[r²SCAN] InRhU (P-62m), +1.5% biaxial strain in the (0001) plane, other dimensions held: magnetic moment = 0.78 μB per atom
[PET-OMAD-S (machine-learned potential)] MAX-phase CGaV2: volume per atom = 11.6 Å^3/atom
[GGA-PBEsol] Al4Fe3Mn (P4/mmm): second-order elastic constant C44 = 147.4 GPa, νH = 0.252, vL (polycrystal) = 7.401 km/s, polycrystalline transverse sound velocity = 4.263 km/s, Debye temperature ΘD from the average sound velocity = 619.6 K
[r2SCAN+D4] Ag2AuRbS2 (C2/m), C2/m order with 67% unlike pairs: calculated energy gap = 2.14 eV
[GGA-PBEsol] CrNbCN (P4/mmm), +1.6% biaxial strain in the (001) plane: lattice parameter a = 3.125 Å, unit-cell edge length c = 4.168 Å, crystallographic density Dx = 6.975 g/cc, average nearest-neighbor distance = 2.084 Å, shortest C–neighbor distance in the first coordination shell = 2.084 Å, distance from carbon to the furthest atom in its first coordination sphere = 2.209 Å
[MACE-MPA-0 (machine-learned potential)] LiSiYb (P-6m2): lowest zone-centre optic mode frequency (negative when imaginary) = 48.58 1/cm
[GGA-PBEsol] Co2NbSi (Fm-3m): magnetic moment = 0.41 μB per atom
[HSE06] Cd7S2Se2Te3 (R3m): calculated lowest direct band-gap energy E_dir = 0.879 eV
[MACE-MPA-0 (machine-learned potential)] TiMoN2 (R-3m): arithmetic mean of the Voigt and Reuss shear moduli = 114.0 GPa, Young's modulus E in the Hill approximation = 301.0 GPa, second-order elastic constant C11 = 445.1 GPa, second-order elastic constant C12 = 195.2 GPa, second-order elastic constant C13 = 206.7 GPa, second-order elastic constant C33 = 398.3 GPa
[GFN1-xTB (tight binding)] Ge (P6/mmm): volume per atom = 19.0 Å^3/atom; vs observed: Ge (Fd-3m): volume 22.64 Å³/atom (298 K, diffraction)
[HSE06] Cl6GaY (Fm-3m): compression modulus = 44 GPa
[HSE06+D3(BJ)] C12H18Cd2Cl4N6S2 (P-1): calculated lowest direct band-gap energy E_dir = 4.334 eV, arithmetic mean of the Voigt and Reuss shear moduli = 4.85 GPa, Young's modulus E in the Hill approximation = 12.95 GPa, νH = 0.334
[LDA] HfS2 (R-3m): arithmetic mean of the Voigt and Reuss shear moduli = 23.42 GPa, Young's modulus E in the Hill approximation = 59.11 GPa, second-order elastic constant C11 = 152.8 GPa, second-order elastic constant C12 = 29.07 GPa, second-order elastic constant C13 = 9.88 GPa
[r²SCAN] CaMgSe4Zn2 (Imm2): energy relative to the Amm2 ordering = 4.988 meV per atom
[WC] α-AgGaO2 (R-3m), +0.8% uniaxial strain along [0001]: volume per atom = 12.2 Å^3/atom; vs observed: unstrained AgGaO2 (Pna21): volume 13.59 Å³/atom (293 K, diffraction)
[r²SCAN] AgBaN (C2/c): crystallographic density Dx = 6.301 g/cc, average nearest-neighbor distance = 2.323 Å, lattice parameter a = 15.28 Å, unit cell dimension b = 5.825 Å, unit-cell edge length c = 9.504 Å, β angle of the conventional unit cell = 104.3 °